Calculated properties

tin germanide SnGe₇ (P-43m) | PBE | D_calc: 5.124 g cm⁻³ | average nearest-neighbor distance: 2.533 Å | lattice parameter a: 5.879 Å | mean bond length between the Ge site and its 4 nearest neighbours: 2.535 Å
t-zirconia | LDA | lattice parameter a: 3.556 Å | c-axis length: 5.109 Å | D_calc: 6.334 g cm⁻³ [observed: a = 5.11 Å (tetragonal, face-centred fluorite-type cell), density = 6.1 g/cm³ (tetragonal, high-temperature form)]
Ga₂TeSe, isolated sheet | LDA (remark: doubtful) | IP: 5.2 eV
Sr₄Te₃Se (Pm-3m) | PBE0@PBE | theoretical minimum direct band gap: 3.197 eV
Mn2CoNiGe2 (P-6m2), -1.5% biaxial strain in the (0001) plane | LDA | electronic density of states near the Fermi level (within about 0.2 eV): 0.829 states/eV per atom | DOS spin polarization near E_F: -16.27 % | max. atomic spin moment m_s: 2.171 μ_B | E_strain: 7.852 meV/atom | average in-plane stress (tensile positive): -7.340 GPa
AuZn3 (P-6m2) | MACE-MPA-0 (machine-learned potential) | Hill shear modulus: 22.12 GPa | E_Hill: 60.63 GPa | elastic stiffness constant C11: 90.29 GPa | elastic stiffness constant C12: 60.55 GPa | elastic stiffness constant C13: 69.74 GPa | elastic stiffness constant C33: 145.9 GPa
yttrium oxide (P4₂/mcm) | r2SCAN | volume: 16 Å^3/atom [observed: Y2O3 (Ia-3): volume = 14.87 Å³/atom (diffraction)]
SrLi₄Se₂I₂ (P4/mmm) | PBEsol | lattice parameter a: 4.682 Å | c-axis length: 11.25 Å | D_calc: 3.548 g cm⁻³ | average nearest-neighbor distance: 2.677 Å | shortest center-to-vertex distance in the Se coordination polyhedron: 2.471 Å | longest Se bond length in the first coordination shell: 2.471 Å